ordered Bi$_2$PSe$_{1.5}$S$_{0.5}$ [Cm]; PET-OMAD-S (machine-learned potential); formation energy: -0.21 eV per atom
Al$_2$ZrGe [I4/mmm]; DFT-PBEsol; density of states within about 0.2 eV of the Fermi level: 0.415 states/eV per atom; mean Fermi velocity: 5.037 10⁵ m/s; shear modulus (Hill average): 73.62 GPa; Young's modulus (Hill average): 181.5 GPa; elastic constant C11: 206.2 GPa; elastic constant C12: 110.4 GPa
MnHfO3 [R-3]; MACE-MPA-0 (machine-learned potential); volume: 12.8 Å³ per atom
BaMnGa2Ge [P4/mmm]; DFT-PBEsol; formation energy: -0.39 eV per atom
AlN [Fm$\bar{3}$m]; AM05; volume: 8.3 Å³ per atom; vs expt.: AlN (P63mc): volume 10.43 Å³/atom (diffraction)
ordered Ba$_{0.5}$Ca$_{0.5}$AuAg [P$\bar{3}$m1]; DFT (r2SCAN); lowest optical phonon at the zone centre (negative if imaginary): 44.65 cm⁻¹
CdPb$_4$Te$_5$ [I4/mmm]; DFT-PBEsol; elastic constant C33: 120.9 GPa; elastic constant C44: 13.47 GPa; Poisson's ratio (Hill average): 0.264; longitudinal speed of sound in a polycrystal: 3.110 km/s; transverse speed of sound in a polycrystal: 1.761 km/s; elastic Debye temperature: 183.2 K
C16 Zr$_2$Rh; DFT-PBEsol; density: 8.228 g/cm³; mean distance to the nearest neighbour: 2.777 Å; lattice constant a: 6.452 Å; lattice constant c: 5.534 Å; mean distance from the Zr site to its 15 nearest neighbours: 3.204 Å; vs expt.: a = 6.496, c = 5.605 Å
RbAsCl2F2 [C2]; hybrid DFT (HSE06); theoretical band gap: 5.44 eV
BiAuOSe [P4/nmm], keeping the AgBiOSe lattice; r2SCAN+D3(BJ); mean distance to the nearest neighbour: 2.571 Å; mean distance from the Au site to its 8 nearest neighbours: 2.806 Å
Al$_2$NP [Cm], uniaxially strained by -2% along [100]; DFT (r2SCAN); lattice constant a: 11.19 Å; lattice constant b: 3.462 Å; lattice constant c: 6.089 Å; density: 2.832 g/cm³; mean distance to the nearest neighbour: 2.012 Å; shortest distance from P to its first shell of neighbours: 2.291 Å
Ti2Rh2Co3Ni [Fmmm], -1.2% uniaxial strain along [001]; PET-MAD-S 1.6 (machine-learned potential); lowest optical phonon at the zone centre (negative if imaginary): 95.86 cm⁻¹